DFT results

HSE06+D3 predicts that B3Ca5FO9 (space group Cm) has a formation energy of -3.18 eV/atom. PET-OMATPES (a learned potential that was trained on r²SCAN), at its own relaxed structure and not DFT's predicts that chrysoberyl (Al2BeO4) has a formation energy of -3.25 eV/atom. As measured, it has a formation enthalpy of -549.8 kcal/mol (chrysoberyl). PBE0 predicts that Cs2F6Hf (space group P-3m1) has a formation energy of -3.60 eV/atom. rev-vdW-DF2 predicts that β-K2SO4-type O4SeTl2 has a formation energy of -0.87 eV/atom. When it is measured, the formation enthalpy is -0.9414 eV/atom (298.15 K, solubility measurements). rev-vdW-DF2 gives antifluorite Li2S (space group Fm-3m) a formation energy of -1.43 eV/atom. Measurements on Li2S (Fm-3m) find a formation enthalpy of -441.4 kJ/mol, or -1.525 eV/atom (298 K). vdW-DF-cx predicts that H3PO4 (space group P21/c) has a formation energy of -1.54 eV/atom. In experiments on it, the formation enthalpy is -1279 kJ/mol (298.15 K). HSE06 gives Se5SnSr2 (space group P2_12_12) a formation energy of -1.30 eV/atom. r2SCAN predicts that Cl3In (space group C2/m) has a formation energy of -1.40 eV/atom. Experimentally, Cl3In (C2/m) has a formation enthalpy of -1.392 eV/atom (298 K).